Simulation summary

niobium diantimonide (C2/m, #12) | PET-OMAD-S (machine-learned potential) | volume: 22.2 Å³ per atom [expt.: volume 22.35 Å³/atom (diffraction)]
Nb$_2$Cr$_2$CN (P4mm, #99), (1 1 0) face, 8.5 Å thin film | RPBE (remark: doubtful: it includes the strain energy of another functional's geometry) | surface energy: 1.49 J/m²
gallium aluminum arsenide (GaAlAs$_2$) (Cm, #8), (0 1 0) face, 6.0 Å thin film | HSE06@PBE | ionization potential: 5.80 eV
In$_4$P$_2$AsSb (R3m, #160) | SevenNet-0 (machine-learned potential) | bulk modulus: 42 GPa